Simulation summary

We ran r²SCAN and r²SCAN+rVV10 on BiCuSe₂ [Pnma, no. 62] and found that its static dielectric constant is 29.3.
We ran DFT (r2SCAN) on SrTiTeO₆ [P312, no. 149] and found that its static dielectric constant is 12.6.
When CrTa2O6 [P21/c] is calculated with r²SCAN+U and HSE06, the static dielectric constant is 31.3.
We ran DFT (r2SCAN) on Rb(HF)(H₂PO₄) [Pna2₁, no. 33] and found that its static dielectric constant is 5.9.
We ran DFT (r2SCAN) on KAuF₄ [I4/mcm, no. 140] and found that its static dielectric constant is 4.2.
We ran DFT (r2SCAN) on Cu₄CdZnSn₂S₈ [P-42m, no. 111] and found that its static dielectric constant is 12.5.
When LiH2PO3 [Pna21] is calculated with DFT (r2SCAN), the static dielectric constant is 4.7.
We ran r²SCAN and r²SCAN+rVV10 on CdI2-type SiS₂ [P-3m1, no. 164] and found that its static dielectric constant is 10.7.
We ran r²SCAN and r²SCAN+rVV10 on Ba₂SrAs₂ [P2₁/c, no. 14] and found that its static dielectric constant is 17.3.
We ran r²SCAN and r²SCAN+rVV10 on Mg₄Te₃Se [R3m, no. 160] and found that its static dielectric constant is 7.2.
Experimentally, Bi2CuO4 (P4/ncc) has a static permittivity of 30 (single crystal, along c, parallel-plate capacitance). We ran r²SCAN and HSE06 on Bi₂CuO₄ [I4cm, no. 108] and found that its static dielectric constant is 12.3.
When KCrP2S7 [C2] is calculated with r²SCAN and HSE06, the static dielectric constant is 9.6.